DFT results

GGA-PBEsol run on BrCa2P in No. 166 finished: volume = 26.2 Å³ per atom
r²SCAN run on iridium cobalt germanide (Ir2CoGe4) in No. 12 finished: volume = 16.3 Å³ per atom
PET-OMat-S (machine-learned potential) run on Y3NiCu2Al3 in P-62m finished: volume = 18.9 Å³ per atom
GGA-PBEsol run on BCuHg2S4 in No. 5 finished: volume = 18.8 Å³ per atom
EAM (force field) run on intermetallic Ni5Pt4 in No. 139 finished: volume = 12.3 Å³ per atom
SevenNet-l3i5 (machine-learned potential) run on intermetallic Rh5CuAl6 in No. 71 finished: volume = 13.5 Å³ per atom
HSE run on intermetallic Ti5Mo3 in No. 25 finished: volume = 16.3 Å³ per atom
SevenNet-l3i5 (machine-learned potential) run on AsFSrZn in No. 129 finished: volume = 19.7 Å³ per atom
r²SCAN run on intermetallic ScZr2Au6 in No. 12 finished: volume = 18.8 Å³ per atom
MACE-MPA-0 (machine-learned potential) run on vanadium oxide (VO2) in No. 2 finished: volume = 12.5 Å³ per atom; vs lab value: VO2 (P21/c): volume 9.79 Å³/atom (diffraction)
r²SCAN run on cobalt nickel palladium silicide (Co2NiPd2Si10) in No. 71 finished: volume = 13.8 Å³ per atom
GGA-PBEsol run on intermetallic V9Mo2 in No. 12 finished: volume = 13.3 Å³ per atom